MoWTe4 [C2/m], +1.2% uniaxial strain along [010] by rev-vdW-DF2 -> calculated direct band gap 0.980 eV
Rb3ErV2O8 [P-3m1] by PBE+U -> cell volume per atom 18.2 Å3/atom
Zn5SSe2Te2 [R3m], -1.2% uniaxial strain along [11-20] by PBE+D3(BJ) -> calculated direct band gap 0.287 eV
trigonal ordered Mg₀.₅Zn₀.₅O [P3m1], at 15 GPa by PBE (remark: without LO-TO splitting) -> highest-frequency Γ mode without LO–TO splitting 612 cm-1
cubic Ba₂ZrPbO₆ [Fm3̄m], -3% biaxial strain in the (001) plane, other dimensions held by PBEsol (remark: doubtful) -> directionally averaged hole effective mass (harmonic mean) 1.221 m_0
rhombohedral GeBi₂Te₄ [R3̄m], -1% biaxial strain in the (0001) plane by rev-vdW-DF2 (remark: doubtful) -> average electron effective mass 0.12 m_0
BC8 carbon, -2.4% biaxial strain in the (110) plane by r2SCAN -> ρ 3.735 g/cm^3, mean nearest-neighbour distance 1.439 Å, minimum distance from C to its nearest neighbors 1.433 Å, maximum distance from C to its first-shell neighbors 1.640 Å, ε_zz (z normal to the (110) plane) 0.249 %; vs experiment: unstrained C (phase not stated): density = 3.52 g/cm³ (denser of two forms listed)
monoclinic Sn₂PbSi₅ [Cm], on the lattice of Sn2GeSi5 by PBE -> mean nearest-neighbour distance 2.441 Å, mean Pb-site bond distance (CN = 4) 2.635 Å
orthorhombic InGa₂P₃ [Imm2], +1% biaxial strain in the (001) plane by PET-MAD-S 1.6 (machine-learned potential) -> E(ε) − E(0) 1.537 meV atom⁻¹, average in-plane stress (tensile positive) 1.097 GPa
Pb2NbSnO6 [P4/mmm] by PBE -> formation energy per atom -1.64 eV/atom
AuCuIn [F-43m] by r2SCAN (remark: doubtful: it includes the strain energy of another functional's geometry) -> formation energy per atom -0.04 eV/atom
trigonal RhNi₂Al₃ [P3̄m1] by PBE -> cell volume per atom 12.7 Å3/atom
antifluorite dipotassium telluride, +3.6% shear strain between [001] and [110] by PBE (remark: without LO-TO splitting) -> highest-frequency Γ mode without LO–TO splitting 108 cm-1
trigonal InGa₃Se₂S₂ [P3m1] by LDA -> average electron effective mass 0.12 m_0
Ti2WNiSi4 [Pm] by PBEsol -> minimum distance from W to its nearest neighbors 2.568 Å, maximum distance from W to its first-shell neighbors 3.208 Å
HfO2 [I4/m] by SevenNet-0 (machine-learned potential) (remark: doubtful) -> formation energy per atom -3.49 eV/atom; vs experiment: HfO2 (P21/c): formation enthalpy = -3.955 eV/atom (298 K, Barin thermochemical tables)